DFT results

NiIr7 (space group Fm-3m) / r²SCAN / bulk modulus 351 GPa
HfTe5 (space group Cmcm), (041) surface / vdW-DF3-opt2 / surface energy 0.22 J/m2
AgCa2Sn2 (space group C2/m, No. 12), (31-3) face / r²SCAN / work function 3.67 eV
Cd5SeS4 (space group I-4m2) / r²SCAN+rVV10 / computed band gap 1.35 eV
S4Ta3 (space group P63/m, No. 176) / r²SCAN / share of the equilibrium shape on {0001} 0.0 %
InSn2Bi (space group Pmmn) / r²SCAN+rVV10 / shear modulus 24 GPa / Young's modulus 64 GPa
Cu12LaSc11Se36Sr12 (space group C2/m, No. 12) / HSE / computed band gap 1.60 eV
Al6FeSi2 (space group P-62m, No. 189) / r²SCAN / computed band gap 0.00 eV
KAuTe (space group P63/mmc) / r²SCAN / bulk modulus 32 GPa
Mn2N3Na (space group Cmc21, No. 36), neutral N monovacancy, N-rich limit / r²SCAN / formation energy 1.22 eV
Hg15Cd16MoO16Se16 (space group P1) / r²SCAN (remark: the magnetic order is undecided) / magnetic moment 0.05 μB/atom
NTaZr (space group P4/nmm, No. 129), (001) face / RPBE / adsorption energy of O by RPBE -0.01 eV / adsorption energy of CO by RPBE -0.63 eV / adsorption energy of O less that of CO by RPBE 0.61 eV
Pu2In3Bi3 (space group Pmmm) / r²SCAN / formation energy -0.44 eV/atom
Ag2CdGeSe2Te2 (space group C2, No. 5), (110) face / r²SCAN / surface energy 0.27 J/m2
Cu4Pr3Sn4 (space group Immm, No. 71), (011) face / r²SCAN / adsorption energy of whole CH4 in r2SCAN -0.26 eV
Fe3Si2V (space group C2/m, No. 12), (100) face / r²SCAN / work function 4.53 eV
orthorhombic copper cadmium germanium selenide / r²SCAN+rVV10 / volume 22.8 Å³/atom
Sr2CuO3 (space group Immm) / r²SCAN+rVV10 / shear modulus 63 GPa / Young's modulus 159 GPa
Cd3ZnSe4 (space group I-42m) / r²SCAN+rVV10, without spin-orbit coupling, averaged at 300 K, over all directions / mean hole mass 0.74 mₑ
BiMnPd6 (space group P4/mmm, No. 123) / r²SCAN / formation energy -0.31 eV/atom
Mg2HgZnS4 (space group I-42m) / r²SCAN / density 4.08 g/cm³ / energy above competing phases 28 meV/atom / cohesive energy 3.25 eV/atom
bismuth diselenide (BiSe2) (space group C2/m, No. 12) / r²SCAN+D4 / volume 28.2 Å³/atom
Mg2Ge2As3P (space group C2) / r²SCAN / volume 23.9 Å³/atom
åkermanite-type Ba2Ge2MnO7 / HSE / largest atomic moment 4.08 μB / magnetisation 0.00 T / lead of parallel spins over the best other order -2 meV per magnetic atom
Ir3Ti4W (space group Im-3m, No. 229), (111) face / r²SCAN / surface energy 2.75 J/m2
LiNb8Rh23 (space group P4/mmm, No. 123) / r²SCAN / volume 14.4 Å³/atom
cooperite (platinum(II) sulfide) / r²SCAN / volume 18.7 Å³/atom [experiment: volume 18.36 Å³/atom (diffraction)]
B3BeTa4 (space group Pmm2, No. 25), (001) face / r²SCAN / surface energy 3.31 J/m2
V8C7 (space group P4332) / r²SCAN / volume 9.5 Å³/atom
GeSc2Te4 (space group C2/m, No. 12) / GGA-PBEsol / density 5.58 g/cm³ / energy above competing phases 38 meV/atom
FeMn2O6Re (space group P21/c, No. 14), neutral O monovacancy, O-rich limit / r²SCAN / formation energy 3.99 eV
NP-LaPtSn, (100) face / r²SCAN+rVV10 / surface energy 1.28 J/m2